Computed values

| compound | symmetry | case | measured | method | remark | atomic volume [Å³/atom] |
|---|---|---|---|---|---|---|
| CuMo | P63/mmc | - | - | LDA | - | 14.5 |
| Al3BP3As | Pmm2 | +1% (001) biaxial strain | - | GFN1-xTB (tight binding) | - | 19.1 |
| Ca4PCl5 | C2/m | - | - | PET-OMat-S (machine-learned potential) | - | 28.3 |
| Ni2YGeP | I4mm | - | - | PBEsol | - | 14.6 |
| AuNa3Te2 | R-3c | - | - | PET-OMat-S (machine-learned potential) | - | 32.1 |
| TiHf5S6 | P-62m | -1% (0001) biaxial strain | - | r2SCAN-L | - | 16.6 |
| HfInPd2 | P4/mmm | - | - | PBEsol | - | 17.7 |
| W2TiC2 | Immm | - | - | r2SCAN | - | 11.7 |
| AgCuSb | F-43m | - | - | BEEF-vdW | - | 20.7 |
| Cs2MoF5 | P4/mmm | +0.75% biaxial strain in the (001) plane | - | r2SCAN | not the ground state | 23.3 |
| Cd3Pt4In | I4/mmm | - | - | r2SCAN | - | 17.1 |
| Ca2Sr6N4Se | R3m | +1.6% (0001) biaxial strain | - | r2SCAN+D4 | - | 27.1 |
| IrPt4 | I4/m | - | - | rVV10 | - | 16.0 |
| TiTe2 | Fd-3m | - | TiTe2 (P-3m1): volume = 26.76 Å³/atom (diffraction) | LDA | - | 26.1 |
| ordered PdGe0.5Si0.5 | P4mm | - | - | PBEsol | - | 14.7 |
| VGaFe2 | P4/mmm | - | - | PBEsol | - | 11.3 |
| Bi3AgO6 | P2/m | - | - | HSE06 | - | 15.4 |
| Al4Rh3Cu | Pmmm | - | - | TPSS | - | 13.3 |
| Hf4Zr4SiGe3 | I4mm | - | - | PET-MAD-S 1.6 (machine-learned potential) | - | 20.0 |
| MgBe2P2 | P-3m1 | - | - | PET-OMat-S+D3(BJ) (machine-learned potential) | - | 13.7 |
| Li2RbCs3P2 | Pm | - | - | PET-MAD-S 1.6 (machine-learned potential) | - | 34.2 |
| Ag5Sr | P6/mmm | -3% (11-20) biaxial strain | unstrained Ag5Sr (P6/mmm): volume = 21.47 Å³/atom (diffraction) | r2SCAN | - | 21.1 |
| Al4ZnP4S | R3m | - | - | HSE06 | - | 20.4 |
| ordered Mg0.75Hg0.25S | P-43m | at a pressure of 1 GPa | - | PBEsol | - | 22.8 |
| TaN | Cmcm | - | TaN (P6/mmm): volume = 11.31 Å³/atom (diffraction) | r2SCAN+SOC | - | 10.7 |
| NiRuSc2 | P4/mmm | at a pressure of 10 GPa | - | SevenNet-0 (machine-learned potential) | - | 15.3 |
| InCu2Mg3 | P4/mmm | +0.75% (001) biaxial strain | - | PET-MAD-S 1.6 (machine-learned potential) | - | 17.6 |
| GaMnV | I4mm | +0.75% uniaxial strain parallel to [001] | - | PBEsol | - | 12.4 |
| ordered Mg0.25Cd0.75B2 | P6/mmm | - | - | BEEF-vdW | - | 10.9 |
| MgSr5O6 | C2/m | +2% (100) biaxial strain | - | r2SCAN | - | 16.3 |
| Ba2SrLa4O9 | R3 | - | - | r2SCAN | - | 19.3 |
| AlGaHgS3Se | P1 | -2% (010) biaxial strain | - | SevenNet-l3i5 (machine-learned potential) | - | 23.9 |